According to r²SCAN, Zr₄Ni₅Sn₄(100) (P4̄3m, cubic) has a workfunction of 3.9 eV.

According to r²SCAN, Ta₁₈N₁₇ (P6̄m2, hexagonal) has a cell volume per atom of 11 Å³ per atom.

At the r²SCAN level, hexagonal OsB shows a theoretical density of 16.18 g/cm^3, an energy relative to competing phases of -16 meV/atom, a cohesive energy of the solid of 7.42 eV per atom and a D(EF) of 0.24 per eV per atom.

According to r²SCAN, the (10-10) surface of Sc2HfTaOs4 (R-3m) has a surface energy γ of 3.0 J/m².

At the r2SCAN+rVV10, against HSE06's band edges level, Li on the Mg site (Li_Mg) in Mg₃RuI₈ (P6₃mc, hexagonal) shows an acceptor ionization energy of 1.05 eV, a distance of the deepest charge transition level from the closer band edge of 1.05 eV, an acceptor-related photoluminescence band maximum ħω_max of 1.74 eV and a classical capture barrier height in the configuration coordinate diagram of 6.08 eV.

At the HSE06 level, KNdCuWO₆ (P2₁, monoclinic) (remark: 4f moments left out) shows a largest site-resolved magnetic moment of 0.76 μB, a saturation magnetization of 0.00 T and an energy of the lowest non-ferromagnetic order relative to the ferromagnetic state of -5 meV per magnetic atom.

According to r2SCAN+rVV10, Ca2MgTe3 (P63/mcm) has a cell volume per atom of 30 Å³ per atom.

According to r²SCAN, Fe₃Ga₂Te₂ (C2/m, monoclinic) has a shear modulus of elasticity of 15 GPa and an elastic modulus of 39 GPa.

At the r2SCAN, at 300 K level, TiO₂ (Pbcn, orthorhombic) shows an electron effective mass for density of states calculations of 2.77 mₑ and a valence-band DOS effective mass of 3.16 mₑ.

At the r2SCAN+U level, kusachiite (Bi₂CuO₄) shows a largest site-resolved magnetic moment of 0.65 μB, a saturation magnetization of 0.00 T and an energy of the lowest non-ferromagnetic order relative to the ferromagnetic state of -8 meV per magnetic atom. Experiment gives it an ordered moment of 0.85 μB (for Cu, by neutron diffraction).

According to DD-r2SCANH with spin-orbit coupling, Pb4SF6 (R-3m) has a smallest vertical gap relative to the band gap Eg, both from DD-r2SCANH of 0.00 eV.

At the r²SCAN level, Rb₂LiScH₆ (Fm3̄m, cubic) shows a ΔEf of -0.4 eV per atom.

At the r2SCAN+rVV10 level, TlDyTe₂ (R3̄m, rhombohedral) shows a theoretical density of 7.62 g/cm^3 and an energy relative to competing phases of -52 meV/atom. In the lab, it shows a density of 7.39 g/cm³ (α-NaFeO2 type, X-ray density).

According to HSE06, 6H-perovskite Ba₃LaRu₂O₉ has a theoretical band gap of 1.7 eV.

At the r2SCAN+rVV10 level, VO(SeO₃)F (P2₁, monoclinic) shows a shear modulus of elasticity of 24 GPa and an elastic modulus of 58 GPa.

According to r²SCAN, HfTi2B6 (R-3m) has a theoretical density of 6.94 g/cm^3, a cohesive energy of the solid of 6.95 eV per atom and a D(EF) of 0.115 per eV per atom.